First-principles data

1. fluorite-type AuIn2, -1.5% (110) biaxial strain: HSE06 (remark: doubtful) energy difference ΔE with respect to the unstrained lattice 4.037 meV/atom
2. W2MoO6 (P-31m): LDA D(E) averaged from about 0.2 eV below to about 0.2 eV above EF 0.416 states/eV per atom
3. SrPbCl6 (R-3): PET-MAD-S 1.6 (machine-learned potential) elastic tensor component C11 7.39 GPa, elastic tensor component C12 4.78 GPa, elastic tensor component C13 9.70 GPa, elastic tensor component C33 55.90 GPa, elastic tensor component C44 4.93 GPa
4. Pb4Ga4GeS12 (P-421c): GW (G0W0 from PBE) calculated minimum direct energy gap 3.079 eV [experiment: band gap 2.35 eV (optical spectrum)]